cubic Al$_3$Cu (space group Pm$\bar{3}$m) was studied in DFT (LDA) (remark: doubtful), where its energy of mixing from Cu and Al in the Fm-3m structure equals -34.73 meV/atom. Within WC, trigonal Au$_3$CsS$_2$ (space group P$\bar{3}$m1) is found to have a calculated band gap of 2.04 eV. trigonal NWZr (space group P3m1) (in the unit cell of ZrWC) was studied in PET-OMat-S (machine-learned potential), where its bulk modulus equals 188 GPa. Within DFT (PBE), α-calcium fluoride (-3% biaxial strain in (001), no Poisson relaxation) is found to have a hole mass (harmonic mean over directions) of 1.892 m_e, an energy relative to the unstrained cell of 16.18 meV/atom and a mean in-plane stress, positive in tension of -6.562 GPa. Within DFT (r2SCAN), cubic TaW$_7$ (space group Pm$\bar{3}$) (remark: doubtful) is found to have a density of states within about 0.2 eV of the Fermi level of 0.475 states/eV per atom. In the lab, CuInO2 (R-3m) shows a volume of 13.60 Å³/atom (diffraction). Within DFT (LDA), 2H delafossite copper indium oxide is found to have a volume of 13.2 Å³/atom. zinc-blende boron nitride (-2% (001) biaxial strain) was studied in non-SCC DFTB (tight binding), where its electron effective mass equals 0.52 m_e. cubic NiTa$_3$ (space group Pm$\bar{3}$m) (in the unit cell of Mo$_3$Ni) was studied in SCAN, where its density of states within about 0.2 eV of the Fermi level equals 1.022 states/eV per atom, its mean Fermi velocity equals 4.268 10⁵ m/s and its largest spin moment on one atom equals 0.000 μB. Experimentally, Au (Fm-3m) at ambient pressure has a longitudinal speed of sound of 3316 m/s and a transverse speed of sound of 1.2 km/s (approximate). Experimentally, Au (fcc, Fm-3m) at ambient pressure has a Debye temperature of 170 K. Au (space group Fm-3m) (at 1.5 GPa) was studied in PET-OMAD-S (machine-learned potential), where its longitudinal speed of sound in a polycrystal equals 3.153 km/s, its transverse speed of sound in a polycrystal equals 0.993 km/s and its elastic Debye temperature equals 131.5 K. As measured, GaP (F-43m) at ambient pressure has a hole mass of 0.6 m_e (single value). GaP (gallium phosphide) (P = 0.5 GPa) was studied in PBE+D3 (remark: doubtful), where its hole mass (harmonic mean over directions) equals 0.209 m_e. In the lab, BaSi2 (phase not stated) shows a band gap of 1.3 eV (approximate value). trigonal barium disilicide (space group P$\bar{3}$m1) was studied in DFT (r2SCAN), where its calculated band gap equals 0.00 eV. Experimentally, unstrained ZnS (sphalerite, F-43m) has a band gap of 3.54 eV (298 K). Within hybrid DFT (HSE06), cubic ZnS (zinc sulfide) (space group F$\bar{4}$3m) (in the unit cell of ZnSe) is found to have a calculated smallest direct gap of 2.773 eV. Measurements on unstrained ZnO (wurtzite, P63mc) find an electron mass of 0.23 m_e (band mass, high-frequency limit, cyclotron resonance). B3 zinc oxide ([110] axis strained uniaxially by -2.4%) was studied in DFT (PBEsol), where its electron effective mass equals 0.12 m_e. Experimentally, CdTe (F-43m) has a volume of 34.01 Å³/atom (diffraction). wurtzite cadmium telluride was studied in rev-vdW-DF2, where its volume equals 36.2 Å³/atom. Within DFT (PBEsol), GaBNP (space group P3m1) (+1.5% biaxial strain in the (0001) plane) is found to have a lattice constant a of 3.227 Å, a lattice constant c of 5.334 Å, a density of 4.332 g/cm³, a mean distance to the nearest neighbour of 1.785 Å, a shortest distance from P to its first shell of neighbours of 2.000 Å and a longest distance from P to its first shell of neighbours of 2.000 Å. Within DFT (PBEsol), trigonal C$_2$NbTa$_3$ (space group P3m1) is found to have a shear modulus (Hill average) of 134.7 GPa, a Young's modulus (Hill average) of 345.0 GPa, an elastic constant C11 of 477.1 GPa, an elastic constant C12 of 163.7 GPa, an elastic constant C13 of 144.5 GPa and an elastic constant C33 of 502.2 GPa.